Calculated properties

compound & symmetry & method & remark & result & expt. \\
\hline
CdSe & #194 & GGA-PBE & doubtful & D(E) averaged from about 0.2 eV below to about 0.2 eV above E_F 0.020 states/eV per atom & - \\
cubic GaP & - & PET-OMat-S (machine-learned potential) & - & V/N 20.9 Å³ per atom & volume 20.24 Å³/atom (diffraction) \\
beta-LiPb & Pm-3m & MS2 & - & calculated E_gap 0.00 eV & - \\
LaAuGe & #186 & GGA-PBEsol & - & V/N 23.0 Å³ per atom & volume 23.45 Å³/atom (diffraction) \\